First-principles data

crystal & space group & system & method & remark & result & lab value \\
\hline
KSrNb2O6 & P4/mmm & - & WC & - & electronic density of states near the Fermi level (within about 0.2 eV) 0.173 states/eV per atom & - \\
NbTa$_{2}$Mo & F-43m & on the lattice of NbW2Mo & HSE & - & electronic density of states near the Fermi level (within about 0.2 eV) 0.853 states/eV per atom & - \\
PtCu$_{3}$ & Cmmm & - & r²SCAN & - & electronic density of states near the Fermi level (within about 0.2 eV) 0.322 states/eV per atom; Fermi-surface average of v$_{F}$ 7.257 10⁵ m/s; free-carrier plasma energy averaged over all directions 6.433 eV; orientation-averaged ρλ product 9.870 10⁻¹⁶ Ω m² & - \\
A15 V$_{3}$Si & Pm-3n & -1% uniaxial strain along [110] & r²SCAN+D3(BJ)-ATM & - & electronic density of states near the Fermi level (within about 0.2 eV) 1.362 states/eV per atom; strain energy -0.375 meV per atom; uniaxial stress (tension positive) -0.676 GPa & - \\
CrMn$_{2}$Ni & P4/mmm & +1.5% uniaxial strain along [100], other dimensions held & GGA-PBEsol & doubtful & electronic density of states near the Fermi level (within about 0.2 eV) 0.882 states/eV per atom; Fermi-surface average of v$_{F}$ 2.128 10⁵ m/s; spin polarization around the Fermi energy -50.38 %; largest local magnetic moment (spin contribution) 2.537 μ_B; strain energy 1.659 meV per atom; uniaxial stress (tension positive) 3.275 GPa & - \\
L10 NiFe & - & +1% biaxial strain in the (110) plane & HSE & doubtful: it relaxed to a cell whose proportions differ from the given one's by over 8% & electronic density of states near the Fermi level (within about 0.2 eV) 0.273 states/eV per atom; spin polarization around the Fermi energy -22.67 %; largest local magnetic moment (spin contribution) 3.429 μ_B; strain energy 1.886 meV per atom; average in-plane stress (tensile positive) 2.436 GPa & unstrained NiFe (alloy, Fm-3m): ordered moment 2.6 μB (for Fe, neutron diffuse scattering) \\
BaHfSb$_{2}$ & R-3m & on the lattice of BaHfAs2 & GGA-PBEsol & - & electronic density of states near the Fermi level (within about 0.2 eV) 0.239 states/eV per atom; Fermi-surface average of v$_{F}$ 6.531 10⁵ m/s & - \\
YRhCoP$_{2}$ & I-4m2 & - & GGA-PBEsol & not the ground state & electronic density of states near the Fermi level (within about 0.2 eV) 0.586 states/eV per atom; spin polarization around the Fermi energy 14.07 %; Hill-averaged shear modulus G$_{H}$ 84.23 GPa; isotropic Young's modulus in the Voigt–Reuss–Hill (VRH) scheme 215.7 GPa; second-order elastic constant C$_{11}$ 261.4 GPa; second-order elastic constant C$_{12}$ 72.68 GPa & - \\
BaLa$_{2}$O$_{3}$ & P-3m1 & - & r²SCAN & - & electronic density of states near the Fermi level (within about 0.2 eV) 0.366 states/eV per atom & - \\
La$_{2}$Co$_{2}$Al & Immm & - & HISS & - & electronic density of states near the Fermi level (within about 0.2 eV) 0.567 states/eV per atom & - \\
Hf$_{3}$S$_{3}$Se$_{2}$Te & P3m1 & - & rVV10 & - & electronic density of states near the Fermi level (within about 0.2 eV) 0.207 states/eV per atom; Hill-averaged shear modulus G$_{H}$ 22.28 GPa; isotropic Young's modulus in the Voigt–Reuss–Hill (VRH) scheme 55.35 GPa; second-order elastic constant C$_{11}$ 111.1 GPa; second-order elastic constant C$_{12}$ 22.92 GPa; second-order elastic constant C$_{13}$ 12.15 GPa & - \\
A15 V$_{3}$Ge & - & +3.6% shear strain between [001] and [110] & LDA & - & electronic density of states near the Fermi level (within about 0.2 eV) 1.493 states/eV per atom; strain energy 2.032 meV per atom; shearing stress 2.169 GPa & - \\
Si$_{2}$GeSn & P3m1 & -2% biaxial strain in the (10-10) plane & AM05 & - & electronic density of states near the Fermi level (within about 0.2 eV) 0.126 states/eV per atom & - \\
Sc4In2N & I4/mmm & - & LDA & - & electronic density of states near the Fermi level (within about 0.2 eV) 0.740 states/eV per atom & - \\
ScRuRhGa & F-43m & - & LDA & - & electronic density of states near the Fermi level (within about 0.2 eV) 0.678 states/eV per atom; Fermi-surface average of v$_{F}$ 4.136 10⁵ m/s; Hill-averaged shear modulus G$_{H}$ 82.42 GPa; isotropic Young's modulus in the Voigt–Reuss–Hill (VRH) scheme 217.6 GPa; second-order elastic constant C$_{11}$ 306.8 GPa; second-order elastic constant C$_{12}$ 148.5 GPa & - \\
InGa$_{3}$P$_{2}$Sb$_{2}$ & P3m1 & +3% biaxial strain in the (0001) plane, other dimensions held & optB88-vdW & - & electronic density of states near the Fermi level (within about 0.2 eV) 0.056 states/eV per atom & - \\
Pd$_{6}$Ge$_{2}$S & P-62m & - & r²SCAN & - & electronic density of states near the Fermi level (within about 0.2 eV) 0.354 states/eV per atom & - \\
Hf2InN & R3m & - & HSE12s+SOC & - & electronic density of states near the Fermi level (within about 0.2 eV) 0.321 states/eV per atom; Fermi-surface average of v$_{F}$ 5.297 10⁵ m/s & - \\
Hf2RhPt3 & P4mm & - & r²SCAN & - & electronic density of states near the Fermi level (within about 0.2 eV) 0.712 states/eV per atom & - \\
Zr3In & Pmmm & - & GGA-PBEsol & - & electronic density of states near the Fermi level (within about 0.2 eV) 1.161 states/eV per atom; Hill-averaged shear modulus G$_{H}$ 42.63 GPa; isotropic Young's modulus in the Voigt–Reuss–Hill (VRH) scheme 112.1 GPa; free-carrier plasma energy averaged over all directions 4.206 eV; orientation-averaged ρλ product 10.84 10⁻¹⁶ Ω m²; ν$_{H}$ 0.315 & - \\
TiRuCuSn & I-4m2 & - & OFR2 & - & electronic density of states near the Fermi level (within about 0.2 eV) 0.973 states/eV per atom; Fermi-surface average of v$_{F}$ 1.854 10⁵ m/s & - \\
Hf$_{3}$Fe$_{2}$Ni & P4/mmm & +3% uniaxial strain along [100], other dimensions held & OFR2 & - & electronic density of states near the Fermi level (within about 0.2 eV) 0.840 states/eV per atom; uniaxial stress (tension positive) 8.636 GPa & - \\
Ta$_{2}$VMo$_{3}$ & P4/mmm & on the lattice of Ta2NbMo3 & r²SCAN & - & electronic density of states near the Fermi level (within about 0.2 eV) 0.800 states/eV per atom; free-carrier plasma energy averaged over all directions 7.231 eV; basal-plane Drude plasma energy ħω_p 7.450 eV; c-axis Drude plasma frequency 6.771 eV; orientation-averaged ρλ product 7.223 10⁻¹⁶ Ω m²; basal-plane ρλ 6.839 10⁻¹⁶ Ω m² & - \\
Nb$_{5}$Cr & Cmmm & - & WC & - & electronic density of states near the Fermi level (within about 0.2 eV) 1.270 states/eV per atom & - \\